DFT results

GaAlP2 (space group P-4m2), +1% biaxial strain in the (001) plane, other dimensions held
functional: PBE
static dielectric constant: 11.9

Hf3SiO8 (space group Cmmm)
functional: PBEsol
static dielectric constant: 34.5

barium selenide (space group Fm-3m), in the SrSe lattice
functional: r2SCAN
static dielectric constant: 10.2
experimental value: unstrained BaSe (Fm-3m): static permittivity = 10.7

aluminum tantalate (space group Cmmm)
functional: PBEsol
static dielectric constant: 39.8

ordered ZnTe0.5Se0.5 (space group P-4m2), under biaxial strain of -0.5% in the (100) plane
functional: PBE
remark: doubtful
static dielectric constant: 11.7

Ga6P5As (space group P3m1)
functional: PBEsol
remark: doubtful
static dielectric constant: 12.7

cubic barium zirconate (space group Pm-3m), input structure in space group P4mm
functional: PBEsol
static dielectric constant: 74.6
experimental value: static permittivity = 43 (perovskite, 298 K)

GaAlN2 (space group P4/mmm), +0.8% biaxial strain in the (001) plane
functional: PBEsol
static dielectric constant: 33.0

ordered AlP0.75As0.25 (space group I-42m), (001) in-plane biaxial strain of +1%, no out-of-plane cell relaxation
functional: PBEsol
static dielectric constant: 10.9

Hf2ZrS6 (space group P-3m1), ε_[1-100] = -0.75%, uniaxial
functional: PBE+D3(BJ)
static dielectric constant: 33.0

ScAlN2 (space group P3m1), on the lattice of AlGaN2
functional: PBE
static dielectric constant: 10.5

α-lithium aluminate, ε_[0001] = -1%, uniaxial
functional: RPBE
static dielectric constant: 13.0